First-principles data

- Cu$_{3}$TaTe$_{4}$ [#215], (100) surface: RPBE (remark: on (100), C next to Cu, O to Cu and Te) ΔE‡(CO$_{2}$* dissociation, RPBE) 2.78 eV, dissociative adsorption barrier of gas-phase CO$_{2}$ (RPBE) 2.69 eV, RPBE energy of CO$_{2}$ fragments coadsorbed on neighboring sites 2.09 eV, DFT-RPBE transition state energy for dissociative chemisorption of CO$_{2}$ 2.69 eV
- Ti7VO8(SO4)8 [P1]: r²SCAN (remark: the magnetic order is undecided) largest local moment 0.69 μ_B, saturation magnetization 0.02 T, lowest energy among non-FM spin configurations, referenced to FM 0.0 meV per magnetic atom
- Hf$_{2}$Ti$_{3}$Ge$_{4}$ [#14], (110) surface: r²SCAN γ$_{surf}$ 1.97 J/m2
- SbTe2 [P-3m1]: r²SCAN+D4, for its lowest face surface energy γ 0.16 J/m2, Φ 5.17 eV
- vulcanite CuTe [#59], (001) surface: the study of adsorption in HSE06+D4 (starting from r²SCAN+rVV10's structures) HSE06-D4 E$_{ad}$ of H 0.66 eV, ΔE$_{ads}$(CH$_{3}$) at the HSE06-D4 level 1.54 eV, HSE06-D4 adsorption energy of H relative to that of CH$_{3}$ -0.88 eV
- LT-TiPtGe, V$_{\mathrm{Pt}}$[0] center: r²SCAN total magnetic moment difference (cell with one vacancy minus perfect cell) 0.00 μ_B
- Sr$_{2}$F$_{5}$ [#72]: r²SCAN volume per atom 14.0 A^3/atom
- Mg$_{4}$Cd$_{8}$Zn$_{4}$OTe$_{15}$ [#1]: G0W0 with spin-orbit coupling calculated bandgap 1.56 eV
- orthorhombic MnNiSi: r²SCAN+rVV10 largest local moment 3.12 μ_B, saturation magnetization 0.99 T, abs(P(E$_{F}$)) 1 %, lowest energy among non-FM spin configurations, referenced to FM 58 meV per magnetic atom; vs experimental value: saturation moment per atom 0.8733 μB (saturation magnetization)
- Ga$_{2}$SiSe [#122], (110) surface: band alignment (HSE06, as a correction to r²SCAN+rVV10) (remark: about 0.5 eV less on a face of like energy) HSE06 driving force for water oxidation at pH 7 0.12 eV, HSE06 limiting driving force for water splitting at pH 7 on the most stable surface 0.12 eV
- RuPt8 [I4/mmm]: r²SCAN mass density 20.09 g/cm³, energy relative to the most stable decomposition products -1 meV atom⁻¹, E$_{coh}$ 5.76 eV per atom, Fermi-level density of states 0.92 per eV per atom
- Al$_{4}$CON$_{2}$ [#121]: r²SCAN+rVV10 volume per atom 10.7 A^3/atom
- CaRuBi [#129]: r²SCAN enthalpy of formation -0.33 eV per atom
- mullite-type BiMn$_{2}$O$_{5}$: HSE06 calculated minimum direct band gap 2.83 eV; vs experimental value: band gap 1.2 eV (approximate value)
- LaAsS [#62]: HSE06 calculated bandgap 0.00 eV
- chalcopyrite-type ZnSiP$_{2}$: DD-RSH-CAM with spin-orbit coupling calculated bandgap 2.05 eV; vs experimental value: band gap 2.1 eV (chalcopyrite)
- Zr$_{3}$ON [#12]: r²SCAN mass density 6.98 g/cm³, energy relative to the most stable decomposition products 122 meV atom⁻¹, E$_{coh}$ 6.81 eV per atom, Fermi-level density of states 0.43 per eV per atom
- Bi8MoAs7S24 [P1]: HSEsol calculated bandgap 1.51 eV
- Hf2CN [R-3m]: r²SCAN volume per atom 12.1 A^3/atom
- BaGa$_{2}$As$_{2}$ [#14]: r²SCAN mass density 5.45 g/cm³, energy relative to the most stable decomposition products -29 meV atom⁻¹, E$_{coh}$ 3.50 eV per atom; vs experimental value: BaGa2As2 (phase not stated): density 5.53 g/cm³ (200 K, calculated from X-ray cell)
- LuBi$_{2}$O$_{4}$Cl [#123]: r²SCAN volume per atom 16.4 A^3/atom; vs experimental value: volume 16.18 Å³/atom (diffraction)
- Pu$_{2}$Al$_{3}$Si$_{4}$ [#64], (021) surface: r²SCAN γ$_{surf}$ 1.15 J/m2
- LiCu$_{47}$Sn$_{16}$ [#8]: r²SCAN mass density 9.03 g/cm³, energy relative to the most stable decomposition products 32 meV atom⁻¹, E$_{coh}$ 3.68 eV per atom, Fermi-level density of states 0.26 per eV per atom
- zircon-type ScVO4 [I41/amd], Zr on V's site: r²SCAN, against HSE06's band edges donor ionization energy ΔE$_{D}$ from the conduction band edge 2.75 eV, acceptor transition level relative to the valence band maximum 1.42 eV, ionization energy of the deepest defect level, measured from the nearer band edge 1.42 eV